Lattice constant c: calculated and measured

KNiAsO4 (R-3)
- calculated, PBE+U: 28.95 Å
- expt.: 28.526 Å
- expt.: 28.619 Å (neutron powder diffraction)

NdTeF (P4/nmm)
- calculated, GGA-PBEsol: 7.486 Å
- expt.: 7.345 Å (PbFCl type)

H4FeNBr3 (P63)
- calculated, r²SCAN: 6.27 Å
- expt.: 6.331 Å (295 K, powder neutron diffraction)

tetragonal PbBi2Ta2O9
- calculated, r²SCAN: 24.78 Å
- expt.: 25.4 Å (tetragonal)

Tb3Ni13B2 (P6/mmm)
- calculated, GGA-PBE: 10.89 Å
- expt.: 10.887 Å (diffraction)
- expt.: 10.911 Å (298 K)
- expt.: 10.893 Å (298 K)

Sr2NBr (R-3m)
- calculated, GGA-PBEsol: 21.83 Å
- calculated, r²SCAN: 22 Å
- calculated, GGA-PBE: 22.22 Å
- expt.: 21.838 Å (diffraction)

K3Mn2O8 (R-3m)
- calculated, r²SCAN: 21.17 Å
- expt.: 21.349 Å (hexagonal, Ba3(AsO4)2 type, X-ray diffraction)

KTbS2 (R-3m)
- calculated, GGA-PBEsol: 21.71 Å
- expt.: 21.885 Å (single crystal, single-crystal X-ray diffraction)
- expt.: 21.87 Å (α-NaFeO2 type, X-ray diffraction)

H4Pb2CuO4Cl2 (P4mm)
- calculated, GGA-PBEsol: 5.464 Å
- calculated, r²SCAN: 5.512 Å
- calculated, HSE: 5.59 Å
- expt.: 5.494 Å (diaboleite)
- expt.: 5.5 Å (diffraction)
- expt.: 5.47 Å (diaboleite, single crystal, Weissenberg and Laue X-ray)

LiGe (I41/amd)
- calculated, GGA-PBEsol: 22.87 Å
- expt.: 23.282 Å (high-pressure phase, powder)

Ca6MnN5 (P63/mcm)
- calculated, GGA-PBEsol: 12.2 Å
- expt.: 12.312 Å (powder X-ray diffraction)

NdNi2Ge2 (I4/mmm)
- calculated, GGA-PBEsol: 9.888 Å
- calculated, GGA-PBE: 10 Å
- expt.: 9.842 Å (CeAl2Ga2 type)
- expt.: 9.835 Å (powder X-ray diffraction)

Cs3NiCl5 (I4/mcm)
- calculated, GGA-PBEsol: 14.66 Å
- expt.: 14.551 Å (293 K, X-ray diffraction)

rutile TiO2
- calculated, r²SCAN: 2.954 Å
- calculated, LDA: 2.921 Å
- calculated, GGA-PBE: 2.968 Å
- expt.: 2.959 Å (rutile)

Eu4OBr6 (P63mc)
- calculated, PBE+U: 7.624 Å
- expt.: 7.497 Å (X-ray diffraction)

LaOs2Si2 (I4/mmm)
- calculated, GGA-PBEsol: 9.942 Å
- calculated, r²SCAN: 9.997 Å
- calculated, GGA-PBE: 10.04 Å
- expt.: 10.061 Å